Simulation summary

At the r²SCAN level, the (110) surface of Ta2CrB2 (space group P4/mbm) (no spin) shows a surface energy of 3.95 J m⁻².
According to r²SCAN+rVV10, La2MoO6 (112) (space group I41/acd) has a surface energy of 0.88 J m⁻².
According to the study of adsorption in the RPA (on RPBE's orbitals and structures), the (001) surface of HfZnGe2 (space group P4/nmm) has a RPA energy of atop CO relative to its most stable non-atop site of -0.50 eV.
According to r²SCAN, Sc2SeS2 (space group Fddd) has an average volume per atom of 22.4 Å^3/atom.
According to r²SCAN+rVV10, KTe2F9 (-111) (space group P-1) has a surface energy of 0.27 J m⁻².
According to r²SCAN+rVV10, harmonic, stannite-type Cu2HgSnTe4 has a lowest Γ-point optical phonon frequency (r2SCAN, negative if imaginary) of 34 cm⁻¹, a highest optical phonon frequency at the Gamma point calculated with r2SCAN without LO/TO splitting of 191 cm⁻¹, a lowest phonon frequency at cell-doubling wave vectors from r2SCAN (negative values denote imaginary modes) of 27 cm⁻¹, a r2SCAN imaginary soft-mode frequency (most negative value, 0 if none) of 0 cm⁻¹, a r²SCAN maximum phonon frequency ω_max of 194 cm⁻¹ and a first moment of the normalized r2SCAN phonon density of states of 111 cm⁻¹.
According to r²SCAN+rVV10, MgCdS2 (space group P-4m2) has a formation energy per atom of -1.21 eV per atom.
At the r²SCAN level, Sr11SnV24O72 (space group Pm) shows an average volume per atom of 12.5 Å^3/atom.
According to r²SCAN, Zr5Pb3 (10-10) (space group P63/mcm) has a surface energy of 1.37 J m⁻².
According to r²SCAN, Fe3AlSi2 (10-13) (space group P-3m1) (without spin polarization) has an E_vac − EF of 4.76 eV.
According to r²SCAN, SmCuAl3 (space group I4mm) has a bulk modulus B0 of 93 GPa.
At the r²SCAN level, Ca2Pd6Sb (space group R-3m) shows a density ρ of 8.11 g/cc, a formation energy with respect to competing phases of -7 meV atom⁻¹, a cohesive energy of 4.15 eV per atom and an electronic DOS g(EF) of 0.31 per eV per atom.
At the r²SCAN+rVV10 level, ScSbO4 (space group Cmmm) shows a density ρ of 5.41 g/cc, a formation energy with respect to competing phases of -79 meV atom⁻¹ and a cohesive energy of 5.66 eV per atom.
At the r²SCAN+rVV10 level, TiCo (space group Pm-3m) (without spin polarization) shows a bulk modulus B0 of 199 GPa. Measurements on TiCo (Pm-3m) find a bulk modulus of 154 GPa.
According to r²SCAN+rVV10, Ca2HfO4 (space group Pbca) has a density ρ of 5.61 g/cc, a formation energy with respect to competing phases of 45 meV atom⁻¹ and a cohesive energy of 6.76 eV per atom.
According to r²SCAN, LuAgGe (space group P-62m) has a shear modulus of 60 GPa and a Young modulus of 149 GPa.
According to r²SCAN+rVV10, Mn at an interstitial site (Mn_{i}) in Mg2TeSe (space group R3m) has an effective volume of one added manganese atom of 8.2 Å^3 and a change in total magnetic moment of the cell on adding one Mn atom of 3.52 μ_B.
According to r²SCAN, In8Mo12O47 (space group P1) has a formation energy per atom of -2.01 eV per atom.
At the HSE level, CuCd2AlS4 (space group I-4) shows a computed band gap of 2.22 eV.
At the r²SCAN level, SiTeS (space group P21/c) shows a r2SCAN-calculated ε_inf of 5.70.
At the r²SCAN+rVV10 level, Ti2TcIr (space group Fm-3m) shows a shear modulus of 129 GPa and a Young modulus of 329 GPa.
According to HSE, Ce3GeO8 (space group I-42m) has a computed band gap of 3.41 eV.
At the r²SCAN+rVV10, against HSE06's band edges level, a P substitutional on S (P_{S}) in MoSeS (space group P-3m1) shows a deepest defect level measured from the nearest band edge of 0.16 eV, an acceptor ionization energy of 0.16 eV, a classical capture barrier height in the configuration coordinate diagram of 4.56 eV and a peak position of the acceptor luminescence band of 1.08 eV.
At the HSE level, Sm3TaO4Br6 (space group P63/m) (remark: 4f levels left out) shows a computed minimum vertical gap between the valence and conduction bands of 3.88 eV.